First-principles data

| Formula | Symmetry | System | Theory | Remark | Calculated minimum direct band gap [eV] | experimental value |
|---|---|---|---|---|---|---|
| P₂Se₃ | P2₁/c, no. 14 | uniaxial strain ε = +2.4% along [100] | PBE+D3(BJ) | - | 0.912 | - |
| Si₂CGe | I4̄2d, no. 122 | biaxially strained by -0.75% in the (100) plane | PBEsol | - | 0.329 | - |
| Ca₂Zn₂S₃Se | P3m1, no. 156 | - | SCAN | - | 2.025 | - |
| CdZnS₂ | P4̄m2, no. 115 | +2.25% biaxial strain parallel to (001), zero out-of-plane strain | HSE06@PBE | - | 2.380 | - |
| Sc₄Al₃N₇ | R3̄m, no. 166 | biaxially strained by -3% in the (0001) plane | LDA | - | 1.254 | - |
| HfGe₂SiO₈ | C2, no. 5 | - | HSE06@PBE | - | 6.067 | - |
| Sc5GaN6 | P3m1 | on the lattice of In5GaN6 | revPBE | - | 2.285 | - |
| Bi₂Sb₂S₃Te₃ | Cm, no. 8 | biaxially strained by +1% in the (010) plane | PBE+D3(BJ) | - | 0.536 | - |
| Mo₂STe₃ | Imm2, no. 44 | biaxially strained by -1% in the (010) plane | HSE06 | - | 1.112 | - |
| ScGaB₂N₄ | P4̄2m, no. 111 | ε = +1.6% along [110], all other strain components zero | PBEsol | - | 2.540 | - |
| NaF | Fm3̄m, no. 225 | with the lattice vectors of AgF | r2SCAN | - | 6.265 | unstrained NaF (Fm-3m): band gap 11.5 eV |
| beta-MgCl₂ | P3̄m1, no. 164 | - | HSE06@PBE | - | 6.938 | MgCl2 (R-3m): band gap 9.2 eV |
| HfTiZr₂O₈ | P4̄2m, no. 111 | uniaxial strain ε = -3% along [001] | PBEsol | - | 3.378 | - |
| Mg₂Br₃I | P3m1, no. 156 | uniaxial strain ε = +3% along [112̄0] | PBE+D3 | - | 2.947 | - |
| Ge₃Si₃N₈ | Cc, no. 9 | +2.4% biaxial strain parallel to (001), zero out-of-plane strain | LDA | - | 2.696 | - |
| GaAl2Sb3 | P3m1 | at 4 GPa | PBEsol | - | 0.754 | - |
| WMoTe₄ | P6̄m2, no. 187 | - | HSE06@PBE | - | 1.519 | - |
| Pb3Si3N8 | R3 | - | HSE06@PBE | - | 1.410 | - |
| ZnTe | - | uniaxial strain ε = +1.6% along [001] | GLLB-SC | - | 1.690 | unstrained ZnTe (cubic, F-43m): band gap 2.26 eV (300 K) |
| GeBi₃SbSe₇ | P3m1, no. 156 | - | HSEsol | doubtful: the step to a band edge, which was taken from another method's bands, may not hold here | 0.485 | - |
| LaCuNCl | R3m, no. 160 | at a pressure of 3 GPa | HSEsol | - | 3.393 | - |
| α-KHF₂ | - | uniaxial strain ε = +1.5% along [100] | GW (G0W0@PBE) | - | 10.97 | - |
| rock-salt AgBr | Fm-3m | - | GW (G0W0@PBE) | - | 3.648 | AgBr (phase not stated): smallest direct gap 4.44 eV (4.2 K, exciton peak plus binding energy, optical absorption) |
| HfTiO₄ | Pmn2₁, no. 31 | at a pressure of 2 GPa | r2SCAN | - | 2.484 | - |